Calculated properties

We ran r²SCAN+D3(BJ) on C3H3BrO2 [Cmc21] (at 2 GPa) and found that its V/N is 10.5 Å3/atom. When C3H3BrO2 (Cmc21) at ambient pressure is measured, the volume is 12.01 Å³/atom (100 K, diffraction).

When C₁₂H₁₆NiO₂S₈ [P1̄] is calculated with rVV10, the V/N is 12.1 Å3/atom. As measured, it has a volume of 12.35 Å³/atom (150 K, diffraction).

When CrBaO₄ [I4₁/a] (at 10 GPa) is calculated with DFT-r2SCAN, the V/N is 14.1 Å3/atom. As measured, CrBaO4 (Pnma) at ambient pressure has a volume of 15.38 Å³/atom (diffraction).

When Mo₃WS₂Se₆ [P6̄m2] is calculated with GFN1-xTB (tight binding) (remark: doubtful: it relaxed to a cell whose proportions differ from the given one's by over 8%), the V/N is 19.1 Å3/atom.

We ran DFT-r2SCAN on Tl2YBiS4 [P2/m] and found that its V/N is 26.8 Å3/atom.

When MgCd₅Se₄Te₂ [P3m1] (+0.8% uniaxial strain along [11-20]) is calculated with DFT-HSE06, the V/N is 30.7 Å3/atom.

When CuAgNiCo [Pmm2] is calculated with EAM (force field), the V/N is 13.1 Å3/atom.

When SnGaIrCa [Cmc2₁] is calculated with SevenNet-0 (machine-learned potential), the V/N is 21.1 Å3/atom.

When Ti3TaC3 [Cmcm] is calculated with PET-MAD-S 1.6 (machine-learned potential), the V/N is 11.6 Å3/atom.

We ran rev-vdW-DF2 on Te₂Se [R3m] (+2.4% biaxial strain in the (0001) plane) and found that its V/N is 31.4 Å3/atom.

We ran vdW-DF2 on GaInCl₆ [C2] and found that its V/N is 26.6 Å3/atom.

We ran rev-vdW-DF2 on ReVSe₃Te [Pm] (-2% biaxial strain in the (001) plane) and found that its V/N is 21.2 Å3/atom.

When InGeS₃ [C2/m] is calculated with PET-OMat-S+D3(BJ) (machine-learned potential), the V/N is 22.3 Å3/atom.

We ran DFT-HSE06 on Au5Zn4Ge [P4/mmm] (at 8 GPa) and found that its V/N is 15.4 Å3/atom.

We ran MACE-MPA-0 (machine-learned potential) on ZrTa2Si2 [P4/mbm] and found that its V/N is 16.4 Å3/atom.

When Sn₃NiEu [I4mm] is calculated with PET-OMat-S (machine-learned potential), the V/N is 24.4 Å3/atom.

We ran PET-OMat-S (machine-learned potential) on Nb₂P [Pnma] and found that its V/N is 16.1 Å3/atom. When Nb2P (Pmma) is measured, the volume is 15.89 Å³/atom (diffraction).

When BiMg₆SbN [F4̄3m] (+3% biaxial strain in the (001) plane) is calculated with DFT-PBEsol, the V/N is 20.1 Å3/atom.

When KMg4Sb3 [R-3m] is calculated with DFT-r2SCAN, the V/N is 30.5 Å3/atom.

We ran DFT-r2SCAN on AlPd₂ [C2/m] and found that its V/N is 14.4 Å3/atom.

We ran PET-OMat-S (machine-learned potential) on Sn₃AgNi₄Ca₂ [P4̄m2] and found that its V/N is 19.8 Å3/atom.

We ran DFT-HSE06 on Zr₃SiO₈ [I4̄2m] and found that its V/N is 10.6 Å3/atom.

When AlIn2GaP3Sb [Pm] (+0.8% biaxial strain in the (001) plane) is calculated with SevenNet-l3i5 (machine-learned potential), the V/N is 25.9 Å3/atom.

When NaCl-type InTe is calculated with PET-MAD-S 1.6 (machine-learned potential), the V/N is 30.3 Å3/atom. In the lab, it shows a volume of 29.22 Å³/atom (diffraction).